Calculated properties

- Hf0.5Zr0.5O2 (polar orthorhombic Pca2₁) doped with La on 6.25% of the cation sublattice and charge-balanced by vacancies on 1.56% of O sites, (001)-oriented film at +3% biaxial strain, single Hf15Zr15La2O63 special quasirandom structure: r2SCAN+rVV10 (remark: not checked against measurements) lattice constant a 5.440 Å, lattice constant b 5.218 Å, lattice constant c 5.028 Å
- Li2AuBi in F-43m: DFT (r2SCAN) (remark: the lattice has imaginary phonons at 295 K in one or more functionals) lattice constant a 6.742 Å [experiment: a = 6.65 Å (diffraction)]
- layered hexagonal (held flat) AlN with In on 16.7% of the cation sites, with the dopants confined to every second basal plane, stress-free, Al40In8N48 cell: DFT (PBEsol) (remark: not checked against measurements) lattice constant a 3.372 Å, lattice constant c 4.331 Å
- polar orthorhombic (Pca21) Hf0.5Zr0.5O2, (101) film at +1% biaxial strain, one quasi-random Hf16Zr16O64 cell: DFT (r2SCAN) (remark: not checked against measurements) lattice constant a 5.270 Å, lattice constant b 5.101 Å, lattice constant c 5.081 Å
- perovskite SrHfO3 with 2 Y for Sr and 1 Sr vacancy in 8 formula units, lowest arrangement found, stress-free, space group Pm, pseudocubic axes a ≤ b ≤ c: DFT (LDA) (remark: not checked against measurements) lattice constant a 3.978 Å, lattice constant b 4.004 Å, lattice constant c 4.015 Å, volume per formula unit 63.94 Å³, mean bond angle at the anions that join octahedra 151.6 degrees, largest deviation of a cell angle from 90° 1.1 degrees
- rutile TiO2 supercell (8 formula units) with 1 Sn substituting for Ti, (001) film at -2% biaxial strain, space group Immm, the ideal rutile cell's axes a ≤ b: DFT (LDA) (remark: not checked against measurements; functionals give different space groups) lattice constant a 4.486 Å, lattice constant b 4.486 Å, lattice constant c 2.997 Å, volume per formula unit 30.15 Å³
- wurtzite GaN in which Mg replaces 4.17% of the cations and O replaces 4.17% of the anions, fully relaxed, single Ga46Mg2N46O2 SQS: DFT (LDA) (remark: not checked against measurements) lattice constant a 3.159 Å, lattice constant c 5.143 Å
- perovskite-phase SrTiO3 with Zr occupying 1 of the Ti sites in 4 formula units, coherently strained (001) film, biaxial ε∥ = 0%, P1 symmetry, referred to pseudocubic axes with b ≥ a: DFT (LDA) (remark: not checked against measurements; for one orientation of the dopants; its symmetry isn't settled) lattice constant a 3.908 Å, lattice constant b 3.908 Å, lattice constant c 3.932 Å, volume per formula unit 60.06 Å³, mean bond angle at the anions that join octahedra 165.4 degrees, largest deviation of a cell angle from 90° 0.2 degrees